Mg8S7Se (space group P3m1), -1% uniaxial strain along [0001] | GGA-PBEsol | unit cell dimension a 4.037 Å | unit-cell parameter c 25.93 Å | density 2.259 g/cc | avg. NN distance rNN 2.446 Å | d_min(S–first shell) 2.434 Å | longest S–neighbour distance in the first coordination sphere 2.454 Å
rhombohedral perovskite LaCuO₃ | r²SCAN | unit cell dimension a 5.496 Å | unit-cell parameter c 13.16 Å | density 7.247 g/cc | avg. NN distance rNN 2.053 Å | minimum nearest-neighbour distance for Cu 1.949 Å [observed: a = 5.499, c = 13.217 Å (trigonal)]
orthorhombic NiGe (space group Pnma) | GGA-PBEsol | unit cell dimension a 5.298 Å | b-axis lattice constant 3.460 Å | unit-cell parameter c 5.726 Å | density 8.312 g/cc | avg. NN distance rNN 2.324 Å | d_min(Ge–first shell) 2.324 Å [observed: a = 5.381, b = 3.428, c = 5.811 Å (on the paper's own axes)]
As1 In2 Sb1 (space group No. 160) | GGA-PBEsol | unit cell dimension a 4.463 Å | unit-cell parameter c 43.70 Å | density 5.635 g/cc | avg. NN distance rNN 2.699 Å | d_min(In–first shell) 2.633 Å | longest In–neighbour distance in the first coordination sphere 2.828 Å
O4 Si1 Ti1 (space group No. 12), uniaxial strain ε = +3% along [010] | r²SCAN | unit cell dimension a 9.481 Å | b-axis lattice constant 3.812 Å | unit-cell parameter c 7.245 Å | density 3.824 g/cc | avg. NN distance rNN 1.804 Å | d_min(Ti–first shell) 1.901 Å
Ge3 N4 (space group No. 159) | GGA-PBEsol | unit cell dimension a 8.230 Å | unit-cell parameter c 5.952 Å | density 5.212 g/cc | avg. NN distance rNN 1.836 Å [observed: a = 8.202, c = 5.941 Å (α), density 5.25 g/cm³ (α)]
Al1 N5 W4 (space group No. 87), at a pressure of 3 GPa | GGA-PBEsol | unit cell dimension a 6.789 Å | unit-cell parameter c 4.196 Å | density 14.29 g/cc | avg. NN distance rNN 2.045 Å | average distance from the Al site to its 6 nearest neighbors 2.001 Å
Al1 In2 N5 Sc2 (space group No. 160), uniaxial strain ε = -0.75% along [0001] | GGA-PBEsol | unit cell dimension a 3.168 Å | unit-cell parameter c 38.38 Å | density 6.220 g/cc | avg. NN distance rNN 2.211 Å | d_min(In–first shell) 2.277 Å | longest In–neighbour distance in the first coordination sphere 2.316 Å